{"compound": "rhombohedral ordered Ba₀.₂₅Ca₀.₇₅Sn₂", "space_group": "#155", "method": "rev-vdW-DF2", "electronic DOS in a window of about ±0.4 eV centered on the Fermi energy [states/eV per atom]": 0.315}
{"compound": "MnCu4In", "space_group": "F-43m", "system": "+3% uniaxial strain along [110], other dimensions held", "method": "DFT-PBEsol", "total magnetic moment per atom [μ_B/atom]": 0.67}
{"compound": "hexagonal Ti₄SnC₂Se", "space_group": "#187", "system": "with the lattice vectors of Zr₄SnC₂Se", "method": "DFT-HSE06", "calculated band gap Eg [eV]": 0.00}
{"compound": "triclinic lanthanum yttrium scandium oxide La₂YScO₆", "space_group": "#1", "method": "vdW-DF3-opt1", "volume per atom [Å³/atom]": 15.4}
{"compound": "tetragonal intermetallic PtNiAgAl₃", "space_group": "#99", "system": "with the lattice vectors of PtNiCuAl₃", "method": "DFT (LDA)", "electronic DOS in a window of about ±0.2 eV centered on the Fermi energy [states/eV per atom]": 0.273}
{"compound": "LiAg2NbSe2S2", "space_group": "P2", "method": "LAK", "energy relative to the composition-weighted average of LiAg₂NbSe₄ and LiAg₂NbS₄ in their P4̄2m forms [meV atom⁻¹]": -3.348}
{"compound": "rhombohedral ZnIn₄As₄S", "space_group": "#160", "method": "DFT (LDA)", "volume per atom [Å³/atom]": 26.0}
{"compound": "trigonal ordered Mg₀.₅Zn₀.₅O", "space_group": "#156", "system": "[0001] axis strained uniaxially by +3%", "method": "DFT-r2SCAN", "volume per atom [Å³/atom]": 12.0}
{"compound": "tetragonal intermetallic FeAu₂Cu", "space_group": "#123", "method": "EAM (force field)", "stiffness matrix element C44 [GPa]": 61.62, "isotropic Poisson ratio (VRH)": 0.374, "longitudinal sound velocity vl (polycrystalline) [km s⁻¹]": 3.658, "shear sound speed (polycrystalline) [km s⁻¹]": 1.642, "Debye temperature (elastic) [K]": 227.1}
{"compound": "tetragonal tantalum cobalt germanide TaCoGe", "space_group": "#129", "system": "+1.5% [001] uniaxial strain, lateral dimensions fixed", "method": "DFT-r2SCAN", "electronic DOS in a window of about ±0.2 eV centered on the Fermi energy [states/eV per atom]": 0.393, "E_strain [meV atom⁻¹]": 3.925, "σ (uniaxial, tension positive) [GPa]": 5.871}
{"compound": "alpha-SnS", "space_group": "#62", "method": "DFT-HSE06", "calculated minimum vertical band gap [eV]": 1.734, "experiment": "smallest direct gap = 1.3 eV (alpha-SnS, orthorhombic Pnma, single crystal, 300 K, spectroscopic ellipsometry)"}
{"compound": "tetragonal intermetallic SrYGa", "space_group": "#129", "method": "DFT-r2SCAN", "electronic DOS in a window of about ±0.2 eV centered on the Fermi energy [states/eV per atom]": 0.309}